Computed values

formula  space group  system  theory  remark  result  measured
ilmenite MgSnO₃  -  (112̄0) surface, film 7.9 angstroms in thickness  MACE-MPA-0+D3(BJ) (machine-learned potential)  -  surface energy σ 1.83 J/m2  -
tetragonal PbTiO₃  P4mm, No. 99  Ga replacing Pb (GaPb), dopant: Ga, 25%  DFT (PBEsol)  doubtful  maximum site-projected spin moment 0.363 Bohr magnetons  -
cubic KLaTi₂O₆  Fm3̄m, No. 225  -  WC  -  volume per atom 11.7 Å³ per atom  -
rock-salt SnTe  Fm-3m  (001) surface, 12.6 Å film  WC  -  conduction band minimum below the vacuum level 3.70 eV  SnTe (Fm-3m): electron affinity = 4.2 eV (8e+20 carriers per cm³, from Al-Al2O3-SnTe junction, tunnelling)
orthorhombic Pb₂SnSe₂S  Fmm2, No. 42  -  DFT (PBEsol)  -  volume per atom 26.8 Å³ per atom  -
tetragonal HfTiAg  I4mm, No. 107  (100) surface, film 6.1 angstroms in thickness  DFT (PBEsol)  -  DOS near E_F (about ±0.2 eV) 1.314 states/eV per atom  -
orthorhombic Ga₂AlAs₃  Imm2, No. 44  neutral Ga monovacancy (VGa), 30-atom host supercell, chemical potentials taken from the elemental phases  PET-OMAD-S (machine-learned potential)  -  defect formation energy 3.27 eV  -
orthorhombic MnFePdNi  Ama2, No. 40  (100) surface, film 8.6 angstroms in thickness  DFT (PBE)  -  electron work function 4.51 eV  -
3R-MoTe2  R3m  -  DFT (PBE)  -  calculated minimum direct energy gap 1.075 eV  MoTe2 (P63/mmc): smallest direct gap = 1.03 eV (room-temperature photoluminescence)
monoclinic Cu₄BiSb₃S₈  Pm, No. 6  -  DFT (PBEsol)  -  heat of formation -0.31 eV per atom  -
orthorhombic CoNiB  Ima2, No. 46  (010) surface, film 9.8 angstroms in thickness  DFT (PBEsol)  -  electron work function 4.41 eV  -
orthorhombic NaCoF₄  Cmmm, No. 65  (010) surface, film 10.7 angstroms in thickness  PBEsol+U  -  magnetic moment 0.67 Bohr magnetons per atom  -
Ti₂O  -  (101̄1)-cut slab, roughly 11 Å in thickness, outermost Ti sites occupied by Co  DFT (PBE)  -  electron work function 4.26 eV  -
tetragonal YSc₄N₅  I4/mmm, No. 139  -  PET-OMAD-S (machine-learned potential)  -  heat of formation -2.01 eV per atom  -
W₄Te₃S₅  -  two-dimensional structure  DFT (r2SCAN)  doubtful: it includes the strain energy of another functional's geometry  ΔE_mix vs. isostructural 2D WTe₂ and 2D WS₂ -31.45 meV per atom  -
rutile RhO₂  -  F replacing O (FO), 1/16 substitution  DFT (PBEsol)  -  substitution energy E_sub -0.50 eV  -
alpha-Sn  -  (110) surface, 11.8 Å film with H-terminated surfaces  SevenNet-0 (machine-learned potential)  -  γ (relative to bulk and molecular H₂) 0.355 J/m2  -
TiH₂  -  (111)-cut slab, ≈10-Å-thick layer  DFT (LDA)  -  DOS near E_F (about ±0.2 eV) 0.769 states/eV per atom  -
NbSnS4  P2/m  sheet, 1 layer  PBE+D3(BJ)  -  cleavage energy E_cl 0.42 J/m2  -
15R-SiC  -  Al replacing Si (AlSi) (site 3 of 5), dopant: Al, 6.67%  DFT (PBEsol)  -  a-axis lattice constant 3.088 angstrom; cell length c 37.93 angstrom; avg. dopant–NN distance (4 neighbors) 1.984 angstrom; ΔV/V (per-atom volumes) 1.088 %  -
monoclinic Ba₄Cl₃F₅  Pm, No. 6  -  DFT (PBEsol)  -  average distance from F to its 3 nearest neighbors 2.665 angstrom; average distance from Cl to its 3 nearest neighbors 3.046 angstrom  -
HfSSe  P-3m1  neutral S vacancy, 24-atom cell, from the pure elements  r2SCAN+D3(BJ)  doubtful  defect formation energy 4.75 eV  -
orthorhombic SnGe₂C₃  Imm2, No. 44  (010) surface, 20.0 Å film with H-terminated surfaces  DFT (PBEsol)  -  γ (relative to bulk and molecular H₂) -0.273 J/m2  -
rhombohedral ZrTa₄C₅  R3̄m, No. 166  W replacing Ta (WTa) (site 2 of 2), dopant: W, 8.33%  DFT (PBE)  -  DOS near E_F (about ±0.4 eV) 0.310 states/eV per atom  -